Computed values

bismuth orthoniobate (BiNbO<sub>4</sub>) [C2/c, No. 15], (0 1 0) surface, 11.2 Å slab
functional: HSE06 hybrid DFT
computed E<sub>g</sub> (direct): 4.024 eV
observed: BiNbO4 (P-1): optical gap = 3.36 eV (at an unstated temperature, by diffuse reflectance, on a polycrystal)

BaSrZn<sub>2</sub>SiSn [P3m1, No. 156]
functional: MACE-MPA-0 (machine-learned potential)
volume: 28 Å³/atom